DFT results

At the B3LYP level, ZnSc2O4 (space group Fd-3m) shows a calculated band gap of 5.21 eV.
At the DFT-LDA level, Sr2CuO2I2 (space group I4/mmm) (under uniaxial strain of -0.8% in the [110] direction) shows an elastic strain energy of 0.536 meV per atom and a uniaxial stress σ (positive in tension) of -1.012 GPa.
At the GGA-PBE level, Fe2Co2PtNi3 (space group Pmm2) (under uniaxial strain of -1.6% in the [100] direction) shows a lattice constant a of 3.572 angstrom, a unit cell dimension b of 3.656 angstrom, a unit-cell edge length c of 7.222 angstrom, a D_calc of 10.58 g/cm³, a nearest-neighbor distance averaged over all atoms of 2.503 angstrom and a d_min(Pt–first shell) of 2.556 angstrom.
At the GGA-PBEsol level, BaSr2O3 (space group P-3m1) shows an electron effective mass of 0.52 m₀.
At the MACE-MPA-0 (machine-learned potential) level, Ni2AlSb (space group P4mm) ((100) biaxial strain, ε = -1.5%) shows an elastic strain energy of 1.957 meV per atom and a mean in-plane stress σ∥ (positive = tensile) of -1.500 GPa.
According to WC, Ge3N4 (space group I-43d) has a calculated band gap of 1.86 eV.
At the HSE06@PBE level, AlB2N2P (space group P3m1) shows a calculated band gap of 1.67 eV.
At the PET-MAD-S 1.6 (machine-learned potential) level, Ti4CN (space group I-4m2) (under uniaxial strain of -2% in the [100] direction) shows a volume of 12.8 Å³ per atom.
At the GGA-PBEsol level, Ga2AlPAs2 (space group Cm) ((001) biaxial strain, ε = -2%) shows a hole effective mass (harmonic mean over directions) of 0.185 m₀, an elastic strain energy of 8.091 meV per atom and a mean in-plane stress σ∥ (positive = tensile) of -2.938 GPa.
At the GGA-PBE level, TaNbAsP (space group P3m1) (shear strain of +3.6% between the [11-20] and [0001] directions) (remark: doubtful) shows an average vF of 2.881 10⁵ m/s.
At the PBE0@PBE level, Na2SnPbI6 (space group P4/mmm) (under an applied pressure of 1.5 GPa) shows a calculated band gap of 1.19 eV.
According to DFT-LDA, SrTiO3 (space group R3m) ((11-20) biaxial strain, ε = +1.5%) has a volume of 11.8 Å³ per atom. When unstrained SrTiO3 (Pm-3m) is measured, the volume is 11.91 Å³/atom (diffraction).